LuScAl2O6 (R3) was studied in PBE, where its calculated smallest direct gap equals 4.895 eV. wurtzite InAs (P63mc) (at 2 GPa) was studied in HSE06, where its calculated smallest direct gap equals 0.396 eV. In the lab, InAs (wurtzite, P63mc) shows a band gap of 0.44 eV (nanostructure, 300 K, polarized photocurrent spectroscopy). Within PBE, t-zirconium oxide (biaxially strained by -3.6% in the (110) plane) is found to have a calculated smallest direct gap of 3.818 eV. In the lab, ZrO2 (tetragonal, P42/nmc) shows a smallest direct gap of 5.87 eV (film, nanostructure, 5 nm layers in Al2O3 nanolaminate, Al2O3 absorption subtracted, optical transmission and reflection). Sb2ScAlO6 (Pmm2) was studied in rev-vdW-DF2, where its calculated smallest direct gap equals 1.212 eV. ordered Ga0.375Al0.625N (P3m1) (P3m1 ordered phase, 25% dissimilar pairs) was studied in PBE, where its calculated smallest direct gap equals 3.022 eV. MgZn2O3 (Cm) (+2% (001) biaxial strain, out-of-plane dimension fixed) was studied in PBE, where its calculated smallest direct gap equals 1.322 eV. Experiment gives MgZn2O3 (alloy, P63mc) a band gap of 3.99 eV (film, optical transmission). Within HSE06, ordered WSe0.5Te1.5 (P-3m1) is found to have a calculated smallest direct gap of 0.955 eV. Within HSE06@PBE, LiSbHf2O6 (I-42m) (P = 8 GPa) is found to have a calculated smallest direct gap of 2.705 eV. Pb2ZrHfO6 (P4/mmm) was studied in PBE, where its calculated smallest direct gap equals 2.389 eV. Within r2SCAN, ordered Cd0.6Zn0.4O (R-3m) (uniaxially strained by +1% along [0001]) is found to have a calculated smallest direct gap of 0.570 eV. In experiments on Cd0.6Zn0.4O (alloy, Fm-3m), the smallest direct gap is 2.7 eV (film). Within AM05, AlBNP (P-6m2) (biaxially strained by +2% in the (0001) plane) (remark: doubtful: the gap is so narrow that the bands may be crossed or inverted) is found to have a calculated smallest direct gap of 0.461 eV. In5AlP6 (P-4m2) (P = 6 GPa) was studied in GW (G₀W₀@PBEsol), where its calculated smallest direct gap equals 1.975 eV. Within HSE06@PBE, ZnGeO2 (Cmc2_1) is found to have a calculated smallest direct gap of 3.099 eV. Within r2SCAN, zinc-blende beryllium sulphide (F-43m) (uniaxially strained by +1.5% along [001]) is found to have a calculated smallest direct gap of 6.179 eV. Within HSE06@PBE, In2Ga6Se5S3 (P3m1) (P = 1.5 GPa) is found to have a calculated smallest direct gap of 1.500 eV. Within PBEsol, lutetium orthotantalate (LuTaO4) (P-4m2) is found to have a calculated smallest direct gap of 2.643 eV. Within PBEsol, ordered Ge0.5Si0.5O2 (Cmmm) (biaxially strained by +1% in the (001) plane) is found to have a calculated smallest direct gap of 2.912 eV. ordered MoS0.75Te1.25 (Pm) was studied in PBE0, where its calculated smallest direct gap equals 2.123 eV. Within PBE, a sheet of PbTiBr6 is found to have a calculated smallest direct gap of 1.477 eV. Within HSE06@PBE, rock-salt magnesium sulphide (Fm-3m) (biaxially strained by +3% in the (001) plane) is found to have a calculated smallest direct gap of 4.324 eV. cubic ScLaO3 was studied in HSE06, where its calculated smallest direct gap equals 4.197 eV. Experiment gives ScLaO3 (Pnma) a band gap of 6.0 eV (onset of optical conductivity). Within HSE06@PBE, rubidium hydrogen sulfide (RbHS) (P2_1/m) (using the KHS cell parameters) is found to have a calculated smallest direct gap of 4.539 eV. Within optB88-vdW, TiSi2O6 (C222) is found to have a calculated smallest direct gap of 4.159 eV. AuScCl4 (C2/m) (P = 3 GPa) was studied in GLLB-SC, where its calculated smallest direct gap equals 2.844 eV.